Calculated properties

Li₄CuNBrCl (Imm2) was studied in MACE-MPA-0+D3(BJ) (machine-learned potential), where its V/N equals 15.6 Å³ per atom.
SrPbBr₂Cl₂ (P4̄m2) was studied in AM05, where its V/N equals 30.8 Å³ per atom.
TiCoAgCu (P4mm) (8 GPa) was studied in r²SCAN+rVV10, where its V/N equals 13.0 Å³ per atom.
Within LDA, CsRbLi4Sb2 (Pmm2) is found to have a V/N of 28.4 Å³ per atom.
MgCdSn₂SbAs₃ (Cm) was studied in PET-OMat-S (machine-learned potential), where its V/N equals 30.7 Å³ per atom.
Within r²SCAN+rVV10, Pd2CuAl (I4/mmm) is found to have a V/N of 13.4 Å³ per atom.
Sr₂SeBr₂ (C2/m) was studied in LDA, where its V/N equals 31.8 Å³ per atom.
InAl₂BAs₄ (P3m1) was studied in MACE-MPA-0 (machine-learned potential), where its V/N equals 22.8 Å³ per atom.
Within r²SCAN+SOC, InGaSb₂ (R3m) is found to have a V/N of 32.0 Å³ per atom.
Na₂YBiO₄ (P2/m) (5 GPa) was studied in r²SCAN+D3(BJ)-ATM, where its V/N equals 13.5 Å³ per atom.
Sr₂CuGa₃ (Pmm2) was studied in r2SCAN, where its V/N equals 24.8 Å³ per atom.
Ge₃SeTe₂ (P3m1) was studied in r2SCAN, where its V/N equals 26.5 Å³ per atom.
Within HSE06, TiAg₂Al (Fm3̄m) is found to have a V/N of 16.5 Å³ per atom.
In experiments on unstrained VRh (P4/mmm), the volume is 13.58 Å³/atom (diffraction). Within PBEsol, VRh (Cmmm) (biaxially strained by +4.5% in the (100) plane) is found to have a V/N of 13.7 Å³ per atom.
Pd₃Au (R3̄m) was studied in r²SCAN+SOC, where its V/N equals 15.5 Å³ per atom.
MoTlOCl₄ (C2) was studied in r²SCAN+rVV10, where its V/N equals 23.5 Å³ per atom.
Within MACE-MPA-0 (machine-learned potential), NaScCu₂Cl₆ (R3̄) is found to have a V/N of 24.6 Å³ per atom.
In experiments on La2O3 (Ia-3), the volume is 18.62 Å³/atom (diffraction). Within AM05, hexagonal lanthanum oxide is found to have a V/N of 16.1 Å³ per atom.
When Cs2AgBiCl6 (Fm-3m) is measured, the volume is 31.43 Å³/atom (293 K, diffraction). elpasolite cesium silver bismuth chloride was studied in r²SCAN+D3(BJ)-ATM, where its V/N equals 31.2 Å³ per atom.
BaCaCu (I4mm) was studied in PET-OMAD-S (machine-learned potential), where its V/N equals 31.9 Å³ per atom.
Zr₃Mo₃C₄ (C2) was studied in r²SCAN+D3(BJ)-ATM, where its V/N equals 13.3 Å³ per atom.
IrRhZnSn (F-43m) was studied in r²SCAN-L, where its V/N equals 15.4 Å³ per atom.
NiPtAl2 (Fm-3m) was studied in PBEsol, where its V/N equals 13.1 Å³ per atom.
NbTi (Cmmm) was studied in r²SCAN+rVV10, where its V/N equals 17.4 Å³ per atom.